Calculated properties

Compound; Symmetry; Case; Method; Remark; Calculated bandgap [eV]; experiment
CaTiO₂S; #123; -; HSE06 hybrid DFT; -; 2.2; -
AuAlSe₂; #194; -; WC; -; 0.8; -
MgSiN₂; #156; -; GW (G₀W₀@LDA); -; 2.9; MgSiN2 (wurtzite-type superstructure, orthorhombic, Pna21): band gap 5.6 eV (powder, X-ray absorption and emission spectroscopy)
HTaO₃; #148; -; DFT (PBE); -; 2.8; HTaO3 (phase not stated): optical gap 4.7 eV (powder, described as N-doped, UV-vis diffuse reflectance)
SnGe₂; #156; -; r2SCAN meta-GGA; -; 0.0; -
alpha-Ga4GeO8; C2/m; -; DFT (PBEsol); -; 2.3; -
WAl4; I4/m; -; WC; -; 0.0; -
In₂Ga₃Al₃N₈; #8; +0.5% uniaxial strain along [001]; DFT-LDA; -; 1.3; -
LaYO₃; #156; -2% uniaxial strain along [0001]; DFT (PBEsol); -; 3.8; -
In₃Cu₅O₄; #5; -; HSE06+D3(BJ); doubtful: the step to a band edge, which was taken from another method's bands, may not hold here; 0.4; -
Bi2LuAlO6; P4/mmm; -; DFT (PBEsol); -; 0.0; -
Hg3Se2Te; P-3m1; -; DFT (PBEsol); -; 0.0; -
HgS; #139; -; DFT-LDA; -; 0.0; HgS (α (trigonal)): band gap 2.0 eV
Hf2SnSiO8; I-4m2; -; HSEsol; -; 5.2; -
NaBiTe2; P3m1; on the lattice of CuBiTe2; DFT-LDA; -; 0.0; -
W2Sn2Se3Te5; P3m1; -; rev-vdW-DF2; -; 0.0; -